DFT results

- Ta16Cu2Au2AlGa3 (I422): DFT-PBEsol V/N 16.7 A^3/atom
- Cu3Ag2Co (P-3m1): EAM (force field) V/N 13.9 A^3/atom
- Pb2O3 (P2_1/c): r2SCAN+rVV10 V/N 15.3 A^3/atom; vs expt.: volume 15.28 Å³/atom (diffraction)
- ZnAg2La (R-3m): PET-OMat-S (machine-learned potential) V/N 23.1 A^3/atom
- PbLa2I2 (R-3m): rVV10 V/N 40.9 A^3/atom
- Si6CSn3Ge2 (C2): DFT-PBEsol V/N 21.4 A^3/atom
- SnGeS3 (P2_1/c): r2SCAN+rVV10 V/N 24.3 A^3/atom; vs expt.: volume 24.47 Å³/atom (diffraction)
- CuMg4O5 (I4/mmm): SevenNet-0 (machine-learned potential) V/N 9.6 A^3/atom
- AlB4N4P (Cm): DFT-r2SCAN V/N 7.8 A^3/atom
- NiZrGe half-Heusler: DFT-r2SCAN V/N 16.7 A^3/atom
- Co3FeTi12 (C2/m): DFT-r2SCAN V/N 14.8 A^3/atom
- AgCoY2 (P4/mmm): DFT-PBEsol V/N 20.4 A^3/atom
- Ge2SnF8 (C2/m): r2SCAN+rVV10 V/N 14.6 A^3/atom
- In2CuAsS2 (I-4m2): MACE-MPA-0+D3(BJ) (machine-learned potential) V/N 23.6 A^3/atom
- RhPCl2 (P3m1): r2SCAN+D3(BJ) V/N 19.7 A^3/atom
- CrV3 (Immm): PET-OMat-S (machine-learned potential) V/N 12.9 A^3/atom
- HfMoN (P4/nmm): DFT-r2SCAN V/N 13.1 A^3/atom
- Be3ZnTe3S (R3m): DFT-HSE06 V/N 21.7 A^3/atom
- Mo2AsP (Pmc21): DFT-r2SCAN V/N 15.4 A^3/atom
- Sn2InFe3 (Cmmm): PET-OMat-S (machine-learned potential) (remark: not the ground state) V/N 18.1 A^3/atom
- InAlScYN4 (P2/m): WC V/N 11.7 A^3/atom
- GaBSi4P2 (I-4): PBEsol+D3 V/N 17.3 A^3/atom
- Co2SrO3 (Cmmm): rigid-ion Morse (force field) (remark: doubtful: it relaxed to a cell whose proportions differ from the given one's by over 8%) V/N 13.9 A^3/atom
- AuNb2Ta3 (Cmmm): r2SCAN+SOC V/N 17.7 A^3/atom